DFT results

1. MoSeTe (space group #6): optB88-vdW theoretical smallest direct gap 1.090 eV
2. rucklidgeite (Bi2PbTe4) (space group #166), 2D sheet, 1-layer: DFT (LDA) theoretical smallest direct gap 1.205 eV
3. LiMgAs (space group P4/nmm), (100) surface, 11.8 Å film: hybrid DFT (HSE06) theoretical smallest direct gap 0.627 eV
4. WSSe (space group #160): PBE+D3(BJ) theoretical smallest direct gap 1.818 eV; vs measured: WSSe (alloy, P63/mmc): optical gap 1.77 eV (1 layer, micro-photoluminescence peak)
5. (010) Au2LiKS2 surface (space group #38), film 14.7 angstroms in thickness: HSE06@PBE (remark: doubtful: the cells may differ in a second way, such as a distortion that only some of them made, so their differences needn't come from the stated change) theoretical smallest direct gap 2.479 eV
6. (100) o-hafnium oxide surface (space group #29), film 5.3 angstroms in thickness: revPBE theoretical smallest direct gap 4.211 eV; vs measured: bulk HfO2 (monoclinic, P21/c): smallest direct gap 5.61 eV (powder, 300 K, diffuse reflectance)
7. TlIn2P3 (space group P3m1), (11-20) surface, 4.2 Å film: HSEsol theoretical smallest direct gap 2.271 eV
8. orthorhombic thallium iodide, 2D sheet, 2-layer: rev-vdW-DF2 theoretical smallest direct gap 2.330 eV; vs measured: bulk TlI (Cmcm): band gap 2.87 eV (single crystal, 2 K, polarised reflectance)
9. (110) zinc-blende ZnSe surface, film 12.0 angstroms in thickness: DFT-PBE theoretical smallest direct gap 1.764 eV; vs measured: bulk ZnSe (F-43m): band gap 2.82 eV
10. (11-20) NbSi3C4 surface (space group #156), film 6.3 angstroms in thickness: DFT-PBEsol theoretical smallest direct gap 0.329 eV
11. GaIn2P2As (space group #44): rev-vdW-DF2 theoretical smallest direct gap 0.369 eV
12. ZnSnSe2 (space group #160), 2D sheet, 1-layer: DFT (LDA) theoretical smallest direct gap 1.258 eV
13. HfZr2Se6 (space group R-3), sheet, 3 layers: DFT-PBE theoretical smallest direct gap 1.198 eV
14. (001) rock-salt cesium chloride surface, film 6.9 angstroms in thickness: HSE06@PBE theoretical smallest direct gap 5.899 eV; vs measured: bulk CsCl (Pm-3m): band gap 8.3 eV
15. (010) SnSiO4 surface (space group #65), film 16.1 angstroms in thickness: HSE06@PBE theoretical smallest direct gap 3.342 eV
16. CdCaF4 (space group #166): DFT-PBEsol theoretical smallest direct gap 4.604 eV
17. MgZnTe2 (space group P3m1), (11-20) surface, 11.2 Å film: DFT-PBE theoretical smallest direct gap 2.048 eV
18. Cu2O (space group Pn-3m), (111) surface, 9.8 Å film: DFT-PBE theoretical smallest direct gap 0.531 eV; vs measured: bulk Cu2O (Pn-3m): band gap 2.17 eV (0 K)
19. cubic potassium hexabromoplatinate(IV), (111) surface, film 11.5 angstroms in thickness: DFT (LDA) theoretical smallest direct gap 1.087 eV
20. (11-20) ZnCdSe2 surface (space group #156), film 6.2 angstroms in thickness: HSE06@PBE theoretical smallest direct gap 2.772 eV; vs measured: bulk ZnCdSe2 (alloy, F-43m): band gap 2.1 eV (experimental value quoted from Adachi's 2009 compilation)
21. (110) cubic cadmium telluride surface, film 9.2 angstroms in thickness: revPBE+D3 theoretical smallest direct gap 1.630 eV; vs measured: bulk CdTe (β, F-43m): band gap 1.44 eV (300 K)
22. (110) KCsF2 surface (space group #123), film 11.7 angstroms in thickness: PBE+D3 (remark: doubtful) theoretical smallest direct gap 5.077 eV
23. hexagonal diamond Si (space group P63/mmc), (11-20) surface, 7.7 Å film, hydrogen-capped: DFT (r2SCAN) theoretical smallest direct gap 2.197 eV; vs measured: bulk Si (phase not stated): smallest direct gap 3.4 eV (4.2 K, at the Γ point)
24. GeSe2 (space group P-3m1), sheet, 1 layer: DFT (r2SCAN) (remark: doubtful: the gap is so narrow that the bands may be crossed or inverted) theoretical smallest direct gap 0.679 eV; vs measured: bulk GeSe2 (P21/c): band gap 2.74 eV (at an unstated temperature)